## titanium orthosilicate (TiSiO4) (space group Imm2), pressure: 7.5 GPa
DFT-PBE results
calculated smallest direct gap: 3.870 eV

## potassium tetrafluorocuprate(II) (K2CuF4) (space group C2/m)
DFT-PBE results
volume: 16 Å³ per atom
experimental value: K2CuF4 (I4/mmm): volume = 15.64 Å³/atom (diffraction)

## Hf8C3N3 (space group C2/m), +2% isotropic strain within the (001) plane
LDA (VWN) results
density of states within about 0.4 eV of the Fermi level: 0.436 states/eV per atom

## Zr2GeSiO8 (space group I-4)
DFT (LDA) results
volume: 10 Å³ per atom

## CSiO4 (space group I41md)
DFT (LDA) results
remark: doubtful: it includes the strain energy of another functional's geometry
energy of formation: -2.1 eV per atom

## VYSe4 (space group Cmc21), pressure: 1.5 GPa
PET-OMat-S (machine-learned potential) results
volume: 23 Å³ per atom

## AlCo2Ru (space group Fm-3m)
DFT-PBEsol results
lattice constant a: 5.772 Å
density: 8.492 g/cm³
mean distance to the nearest neighbour: 2.500 Å

## VTiO4 (space group P2)
DFT-PBE results
density of states within about 0.4 eV of the Fermi level: 0.307 states/eV per atom
largest spin moment on one atom: 0.930 μB